DFT results

According to r2SCAN meta-GGA, La4Y2O9 [Cm, No. 8] has a computed largest E_g near the Fermi energy of 4.279 eV and a computed HOMO-LUMO gap of 4.279 eV.

At the HSE06 hybrid DFT level, neutral interstitial Mn (Mn_i) in MnSb2O6 [P-31m, No. 162] (27 atoms/cell) shows a computed largest E_g near the Fermi energy of 1.547 eV, a computed HOMO-LUMO gap of 1.547 eV, a total spin magnetic moment of the cell of 20 Bohr magnetons and a largest single-site spin moment (m_max) of 4.586 Bohr magnetons. In experiments on MnSb2O6 (P321), the band gap is 1.78 eV (nanostructure, photoacoustic spectroscopy).